DFT results

In the lab, unstrained ZrBaO3 (Pm-3m) shows a volume of 14.73 Å³/atom (diffraction). Calculations on cubic ZrBaO₃ (space group Pm3̄m) (uniaxial [001] strain of -1.2%) with MACE-MPA-0 (machine-learned potential) yield a V/N of 15.3 Å^3/atom.
In the lab, CrKO2 (R-3m) shows a volume of 11.97 Å³/atom (diffraction). Calculations on CrKO₂ (space group C2/m) with SevenNet-0 (machine-learned potential) yield a V/N of 12.7 Å^3/atom.